Simulation summary

beta-Ga2O3 [C2/m], (100) slab, d_slab = 6.0 Å by revPBE+D3(BJ) => ionization energy 6.90 eV
cubic TeZn [F-43m], (110) slab, d_slab = 8.5 Å by LDA => ionization energy 5.30 eV; vs observed: ionisation energy 5.76 eV ((110) face)
trigonal ordered In0.5Ga0.5N [P3m1], (11-20) slab, d_slab = 8.4 Å by r2SCAN+D4 => ionization energy 5.58 eV
monoclinic GeP [C2/m], two-dimensional (2D) nanosheet, 2L by r2SCAN+D3(BJ) => ionization energy 5.35 eV
monoclinic AlGaO3 [C2/m], (100) slab, d_slab = 17.7 Å by LDA => ionization energy 7.55 eV
orthorhombic BaCuO3Sr [Imm2], (010) slab, d_slab = 8.1 Å by PBE => ionization energy 2.96 eV
2H-WS2 [P63/mmc], sheet, 1 layer by LDA => ionization energy 6.05 eV; vs observed: WS2 (R3m): ionisation energy 5.74 eV (film, 1 layer)
rock-salt AgCl [Fm-3m], (110) slab, d_slab = 9.6 Å by r2SCAN => ionization energy 5.79 eV; vs observed: AgCl (Fm-3m): ionisation energy 6 eV (photoemission threshold)
trigonal CaF6Sr2 [P-3m1], (11-20) slab, d_slab = 7.9 Å by PBEsol => ionization energy 6.57 eV
orthorhombic LaO4Sb [Pbcn], (010) slab, d_slab = 19.4 Å by PBEsol => ionization energy 5.32 eV
monoclinic Al2InN5Sc2 [C2/m], (100) slab, d_slab = 13.2 Å by PBEsol => ionization energy 4.00 eV
LaCuOSe [P4/nmm], (100) surface, 4.0 Å film by RPBE => ionization energy 3.74 eV
hexagonal S2Zr [P63mc], two-dimensional (2D) nanosheet, 3L by HSE06@PBE (remark: doubtful) => ionization energy 6.85 eV; vs observed: S2Zr (P-3m1): ionisation energy 6.9 eV (single crystal, (001) face, photoemission threshold)
CuPt-ordered InAlP2 [R3m], (11-20) surface, 8.0 Å film by HSE06@PBE => ionization energy 5.94 eV
GeSc2Se2Te2 [Imm2], (100) surface, 11.2 Å film by PBE => ionization energy 4.63 eV
Cl2Sr, (010)-oriented slab, with a thickness of about 13 Å by HSE06 => ionization energy 8.50 eV
trigonal ordered CdS0.5Se0.5 [P3m1], (11-20) slab, d_slab = 6.4 Å by PBE => ionization energy 5.94 eV
rhombohedral Bi2S3 [R-3m], two-dimensional (2D) nanosheet, 2L by LDA => ionization energy 6.33 eV
orthorhombic ordered InBr0.5I0.5 [Amm2], (010) slab, d_slab = 4.6 Å by PBEsol => ionization energy 5.26 eV
CdBr2, neutral Cd vacancy in a sheet, 36-atom cell by PBEsol => ionization energy 7.34 eV
orthorhombic AsIn3P2 [Imm2], (010) slab, d_slab = 12.8 Å by RPBE => ionization energy 4.90 eV
Bi2Sb2Se3Te3, two-dimensional (2D) nanosheet by PBE => ionization energy 5.31 eV
rhombohedral AlO4ScZn [R3m], (11-20) slab, d_slab = 6.5 Å by HSEsol => ionization energy 6.51 eV
orthorhombic AgCl3Li2 [Immm], (010) slab, d_slab = 13.1 Å by r2SCAN => ionization energy 5.81 eV